DFT results

According to r2SCAN, Cs2MgGe4 (F-43m) has a formation energy of -0.23 eV/atom.

At the r2SCAN level, Ni5H (I4/m) shows a formation energy of 0.04 eV/atom.

At the r2SCAN level, Li2CoS2 (Fdd2) shows a density of 2.67 g/cm³ and a cohesive energy of 3.80 eV/atom.

According to r2SCAN+rVV10, α-cadmium metaphosphate has a formation energy of -2.21 eV/atom.

At the r2SCAN with independent particles and HSE06's gap, at 589 nm level, Sr2WO4F2 (P-1) (gap: HSE06, wavelength: 589, thickness: 500) shows a refractive index at 589 nm, if that lies below the direct gap of 1.77 and a birefringence at 589 nm, if that lies below the direct gap of 0.027.

According to r2SCAN, KCd4As3 (R-3m) has a shear modulus of 21 GPa and a Young's modulus of 54 GPa.

At the DD-RSH-CAM with spin-orbit coupling level, LiGe2N3 (Cmc21) shows a calculated band gap of 5.07 eV. In experiments on it, the band gap is 4.16 eV.

At the r2SCAN level, CaLu2S4 (Pnma) shows a calculated band gap of 1.86 eV.